Simulation summary

RPBE run on rock-salt PbSe (space group Fm-3m) finished: bulk modulus = 41 GPa [measured: bulk modulus = 54.1 GPa (298 K)]
RPBE run on Yb2CdS4 (space group Fd-3m) finished: spin moment of Yb = 0.49 μB
r2SCAN+D4 run on LaPt (space group Cmcm) finished: lattice constant a = 3.972 Å, lattice constant b = 11.135 Å, lattice constant c = 4.531 Å [measured: a = 3.974, b = 11.037, c = 4.558 Å (on the paper's own axes)]
vdW-DF3-opt2 run on half-Heusler HfCoSb finished: elastic constant C33 = 286 GPa, elastic constant C44 = 74.5 GPa, elastic constant C66 = 74.5 GPa
revPBE run on In4(P2S6)3 (space group P21/c) (remark: it relaxed far from the starting structure) finished: theoretical least direct gap = 1.46 eV
BLYP run on Ni3Sn-type LaAl3 finished: formation energy = -0.50 eV/atom [measured: formation enthalpy = -176 kJ/mol (powder, direct calorimetry)]
r2SCANh run on Be3Al2Si6O18 (space group P6/mcc) finished: static dielectric constant = 5.2 [measured: static permittivity = 6.75 (beryl)]
optB88-vdW run on Rb (space group Im-3m) finished: lattice constant a = 5.498 Å [measured: a = 5.703 Å (A2, 293 K)]
PBE+D3 run on 7M weberite Ca2Ta2O7 (remark: of the electrons alone, at long wavelengths) finished: refractive index = 2.16, birefringence = 0.0124
r2SCAN+U, Reuss's bound, as under hydrostatic pressure run on PbFeO(BO3) (space group Pnma) finished: bulk modulus = 60 GPa
LDA run on beta-FeB (space group Pnma) finished: spin moment of Fe = 1.05 μB [measured: ordered moment = 1.1 μB (for Fe, 4 K, magnetisation)]
PBEsol run on cubic BAs (space group F-43m) finished: formation energy = -0.04 eV/atom
r2SCAN+D3 run on cubic EuF2 finished: bulk modulus = 79 GPa [measured: bulk modulus = 64.4 GPa (fluorite, 300 K, adiabatic, ultrasonic pulse)]
SCAN run on γ-CuI (space group F-43m) finished: volume = 27.0 Å³/atom [measured: volume = 29.08 Å³/atom (diffraction)]
rev-vdW-DF2 run on RbTiO(PO4) (space group Pna21) finished: volume = 14.1 Å³/atom [measured: volume = 13.91 Å³/atom (293 K, diffraction)]
HSEsol run on Cs2Ag2TiS4 (space group P42/mcm) finished: lattice constant a = 5.975 Å, lattice constant c = 13.623 Å [measured: a = 6.024, c = 13.566 Å (153 K, X-ray diffraction)]